First-principles data

- ordered SnSe0.75Te0.25, two-dimensional structure, +0.75% biaxial strain in its plane: r²SCAN IP 4.66 eV
- Ta2NbMo5 (I4/mmm): PET-MAD-S 1.6 (machine-learned potential) volume per atom 16.5 Å³ per atom
- ordered Ga0.5Al0.5P (#160), on the lattice of GaAlAs2: r²SCAN mean nearest-neighbour distance 2.453 Å, P-site bond length averaged over the 4 nearest neighbours 2.456 Å
- Ir3AgCu2 (#156), on the lattice of Co3AgCu2: PBEsol density of states within about 0.2 eV of the Fermi energy 0.677 states/eV per atom
- TiSn2S5Se (Cm): TM (remark: doubtful) hole effective mass (harmonic mean over directions) 0.389 mₑ
- Ba3Al2Se6 (#139): HSE06 density of states within about 0.4 eV of the Fermi energy 0.063 states/eV per atom
- Hf2Sn3S2Se8 (P3m1): r2SCAN-L (remark: doubtful: it includes the strain energy of another functional's geometry) E_f -0.87 eV/atom
- ordered ScP0.5Sb0.5 (#194): SCAN density of states within about 0.2 eV of the Fermi energy 0.285 states/eV per atom
- Rb2CoF4 (#139), -1% uniaxial strain along [110]: r²SCAN (remark: doubtful) strain energy per atom 0.422 meV atom⁻¹
- B3 beryllium telluride, +1.2% uniaxial strain along [110]: GLLB-SC calculated lowest direct bandgap 4.784 eV [experimental value: unstrained BeTe (zinc blende, F-43m): smallest direct gap 4.1 eV (300 K, optical reflection)]
- GeSe2 (I-42d), +2.4% biaxial strain in the (001) plane: HSE06 unit cell dimension a 6.155 Å, c 9.296 Å, crystal density 4.348 g/cm³, mean nearest-neighbour distance 2.371 Å, shortest bond length from Ge to its first coordination sphere 2.371 Å, longest center-to-vertex distance in the Ge coordination polyhedron 2.371 Å [experimental value: unstrained GeSe2 (I-42d): a = 5.731, c = 9.691 Å (powder X-ray diffraction); unstrained GeSe2 (amorphous): density 4.16 g/cm³ (293 K)]
- FeZn2Ag (#123): PBEsol lowest ω_opt(Γ) (< 0 if imaginary) 83.63 cm⁻¹
- Cu6GeO8 (#225), at 6 GPa: LDA calculated energy band gap 0.00 eV
- ordered In0.25Al0.5Ga0.25Sb0.75As0.25 (#6): r²SCAN volume per atom 29.0 Å³ per atom
- Ca4RhGa3 (#25): r²SCAN unit cell dimension a 4.274 Å, b lattice parameter 4.287 Å, c 11.04 Å, crystal density 3.880 g/cm³, mean nearest-neighbour distance 2.810 Å
- GaN (P42/mnm): GFN1-xTB (tight binding) elastic stiffness c44 42.22 GPa, isotropic Poisson ratio (VRH) 0.291, empirical-model Hv 6.634 GPa, polycrystalline longitudinal sound velocity 5.398 km s⁻¹, isotropic aggregate V_S 2.933 km s⁻¹, θ_D^el 408.0 K [experimental value: GaN (P63mc): Poisson's ratio 0.183 (298 K), transverse speed of sound 4.444 km/s (single crystal, average of measured single-crystal elastic constants), Debye temperature 653 K (single crystal, from elastic constants, average of measured single-crystal elastic constants); GaN (wurtzite, P63mc): microindentation hardness 10.2 GPa, longitudinal speed of sound 8 km/s]
- Cu2ZnGa2S5 (Cm), +1.2% biaxial strain in the (010) plane: PBEsol calculated lowest direct bandgap 0.411 eV
- InAlPSb (P-4m2): PBEsol (remark: without LO-TO splitting) highest phonon wavenumber at q = 0 (without LO–TO splitting) 370 cm⁻¹
- TaRu2CrN4 (R3m): r²SCAN magnetization M 0.38 μ_B/atom
- AgCu2Sn4 (#12), on the lattice of NiCu2Sn4: r²SCAN density of states within about 0.2 eV of the Fermi energy 0.334 states/eV per atom, G_VRH 28.95 GPa, Young's modulus (Voigt–Reuss–Hill average) 80.54 GPa, isotropic Poisson ratio (VRH) 0.391, polycrystalline longitudinal sound velocity 4.267 km s⁻¹, isotropic aggregate V_S 1.804 km s⁻¹
- Ca2Rh3Pt (R-3m): optB88-vdW volume per atom 18.1 Å³ per atom
- anti-Ruddlesden–Popper Ca4As2O: PBEsol volume per atom 22.2 Å³ per atom
- Ti2CoRuSi2 (R3m): HISS density of states within about 0.2 eV of the Fermi energy 0.408 states/eV per atom
- Mn3Pt (#221), spins parallel: r2SCAN+SOC density of states within about 0.2 eV of the Fermi energy 1.149 states/eV per atom, highest spin magnetic moment among all atomic sites 3.124 μ_B, largest orbital moment magnitude on any atom 0.057 μ_B [experimental value: Mn3Pt (Pm-3m): ordered moment 3 μB (for Mn, give or take 0.3, at 77 K, by neutron diffraction, on a powder)]
- InAl4PSb4 (R3m), on the lattice of GaAl4PSb4: LAK calculated energy band gap 0.27 eV
- ordered W0.5Mo0.5 (#67): r²SCAN density of states within about 0.2 eV of the Fermi energy 0.488 states/eV per atom, average Fermi velocity 7.488 10⁵ m/s
- PbSi4C4Sn (#8): PET-MAD-S 1.6 (machine-learned potential) (remark: without LO-TO splitting) highest phonon wavenumber at q = 0 (without LO–TO splitting) 748 cm⁻¹
- HfZr2Pt4Bi4 (#121), on the lattice of HfZr2Pt4Sb4: HSEsol calculated energy band gap 0.76 eV
- Ca2MgSi2S7 (#113): r²SCAN onset of the high-absorption region (α ≥ 10/μm) 4.405 eV, power reflection coefficient at 589 nm 15.06 %, RI at 589 nm 2.269, optical constant k at λ = 589 nm 0.000, RI at 193 nm 2.454, optical constant k at λ = 193 nm 1.640
- InAl2P3 (#12), at 1.5 GPa: PBEsol (remark: doubtful) effective mass of electrons 0.21 mₑ
- ordered MoReS2.5Te0.5Se (#6), +0.5% uniaxial strain along [100]: r2SCAN+D3(BJ) unit cell dimension a 5.615 Å, b lattice parameter 3.214 Å, c 12.87 Å, crystal density 7.226 g/cm³, mean nearest-neighbour distance 2.424 Å, shortest bond length from Mo to its first coordination sphere 2.384 Å
- GaSF (#156): AK13 calculated lowest direct bandgap 4.576 eV